Computed values

When B2 rhodium aluminide (Pm-3m) is calculated with revPBE+D3, the formation enthalpy is -1.15 eV atom⁻¹. In experiments on it, the formation enthalpy is -212.7 kJ/mol, or -1.102 eV/atom (powder, direct synthesis calorimetry).

We ran revPBE on potassium triniobate (Cmcm) and found that its a is 3.829 angstrom, its cell parameter along the b axis is 22.081 angstrom and its unit-cell edge length c is 9.192 angstrom. In experiments on KNb3O8 (Cmcm), a = 3.799, b = 21.16, c = 8.903 Å (diffraction, on the paper's own axes).

We ran vdW-DF3-opt2 on terbium iron garnet (Tb3Fe5O12) (remark: 4f moments left out) and found that its net magnetization is 0.25 Bohr magnetons per atom. Experimentally, it has a saturation moment per atom of 0.91 μB (garnet, saturation moment at 0 K).

We ran RPBE on gadolinium gallium garnet (Gd3Ga5O12) and found that its modulus of elasticity in shear (isotropic) is 72.6 GPa, its isotropic modulus of elasticity E is 185 GPa, its isotropic Poisson's ratio is 0.275, its elastic stiffness constant C11 is 226 GPa, its elastic stiffness constant C12 is 93.3 GPa and its elastic stiffness constant C13 is 93.3 GPa. Measurements on it find a shear modulus of 88.25 GPa (garnet, single crystal, 298 K, Hill average of single-crystal constants, adiabatic, ultrasonic pulse), a Young's modulus of 226.2 GPa (garnet, 298 K, Hill average of single-crystal stiffnesses), a Poisson's ratio of 0.28 (garnet, single crystal, average from measured elastic constants, Brillouin scattering), a C11 of 287.03 GPa (garnet, single crystal, 293 K) and a C12 of 116.01 GPa (garnet, single crystal, 293 K).